First-principles data

orthorhombic Hf-Ir compound HfIr (Cmmm, #65) / HSE06 / cell volume per atom 17.3 Å3/atom
K2AuBr2Cl2 (Cmmm), -1.5% biaxial strain in the (001) plane / vdW-DF3-opt1 / cell volume per atom 29.0 Å3/atom
antifluorite Rb2O (Fm-3m) / PBEsol / cell volume per atom 25.1 Å3/atom [measured: volume 25.52 Å³/atom (diffraction)]
cubic Ir-In compound Ir7In (Fm-3m, #225) / HSEsol / cell volume per atom 14.3 Å3/atom
α-oxygen, at 3 GPa / LDA / cell volume per atom 12.2 Å3/atom
RbLiPtF6 (P312) / r²SCAN+SOC / cell volume per atom 16.5 Å3/atom
Al2PAs (P-4m2), +1.2% uniaxial strain along [001] / PBEsol / cell volume per atom 21.7 Å3/atom
Mo4Cu (I4/m) / PET-OMat-S (machine-learned potential) / cell volume per atom 15.2 Å3/atom
orthorhombic Nb-Ir-Co compound Nb2IrCo5 (Amm2, #38) / r2SCAN / cell volume per atom 12.3 Å3/atom
tetragonal Ga4Ge2TeSe (I-4, #82) / r2SCAN / cell volume per atom 25.1 Å3/atom
ZrTiPd (Cmcm) / HSE06 / cell volume per atom 18.0 Å3/atom
orthorhombic Ti-Rh compound TiRh2 (Cmmm, #65) / r2SCAN / cell volume per atom 14.2 Å3/atom
tetragonal Mg2SeS (P-4m2, #115), 3 + 3 superlattice / PBEsol / cell volume per atom 24.3 Å3/atom
rhombohedral HgBiAs (mercury bismuth arsenide) (R3m, #160) / PBEsol / cell volume per atom 27.5 Å3/atom
orthorhombic Ag-In compound Ag2In (Cmcm, #63), +1.5% biaxial strain in the (001) plane / PBEsol / cell volume per atom 18.6 Å3/atom
Al2PSb (I-42d) / LDA / cell volume per atom 23.8 Å3/atom
tetragonal ZnS (zinc sulfide) (P4_2/mnm, #136) / PET-OMat-S (machine-learned potential) / cell volume per atom 21.2 Å3/atom [measured: ZnS (P63mc): volume 19.81 Å³/atom (diffraction)]
trigonal Zn2STe (P3m1, #156), +3% uniaxial strain along [11-20] / HSE06 / cell volume per atom 24.7 Å3/atom
tetragonal SnSi2 (tin silicide) (I4_1/amd, #141), +1.6% biaxial strain in the (110) plane / PET-MAD-S 1.6 (machine-learned potential) / cell volume per atom 25.0 Å3/atom
rhombohedral Cd3Hg2S5 (cadmium mercury sulfide) (R3m, #160), -3% uniaxial strain along [0001] / HSE06 / cell volume per atom 25.4 Å3/atom
tetragonal Co2VSi3 (cobalt vanadium silicide) (P-4m2, #115) / PBEsol / cell volume per atom 12.8 Å3/atom
orthorhombic Ta-Nb-Ni compound Ta3NbNi2 (Fmm2, #42) / PET-OMat-S (machine-learned potential) / cell volume per atom 15.7 Å3/atom
cubic RhCoP (rhodium cobalt phosphide) (F-43m, #216) / MACE-MPA-0 (machine-learned potential) / cell volume per atom 12.8 Å3/atom
trigonal SrAl2C2 (strontium aluminum carbide) (P-3m1, #164), +0.8% biaxial strain in the (0001) plane / PET-OMat-S (machine-learned potential) / cell volume per atom 14.6 Å3/atom
monoclinic Ca2Mg2SiGe5 (Pm, #6) / PBEsol / cell volume per atom 23.7 Å3/atom
zinc-blende mercury telluride, -2.4% biaxial strain in the (001) plane / PET-MAD-S 1.6+D3(BJ) (machine-learned potential) / cell volume per atom 34.4 Å3/atom [measured: unstrained HgTe (F-43m): volume 34.01 Å³/atom (diffraction)]
tetragonal ScAsTe (P4/nmm, #129) / r2SCAN / cell volume per atom 22.4 Å3/atom
monoclinic Cd2Zn2SeS3 (C2, #5) / r2SCAN / cell volume per atom 23.1 Å3/atom
Sr2CuZnO4 (P4/mmm), -1% biaxial strain in the (001) plane / HSE06 / cell volume per atom 15.8 Å3/atom
monoclinic Cd2Ge2AsP3 (C2, #5), +1% uniaxial strain along [100] / r²SCAN+rVV10 / cell volume per atom 22.9 Å3/atom
trigonal CsYHgF6 (cesium yttrium mercury fluoride) (P312, #149), +2% uniaxial strain along [0001] / r2SCAN / cell volume per atom 22.7 Å3/atom
monoclinic Mg3Zn3S2Se4 (Cm, #8) / PBEsol / cell volume per atom 23.0 Å3/atom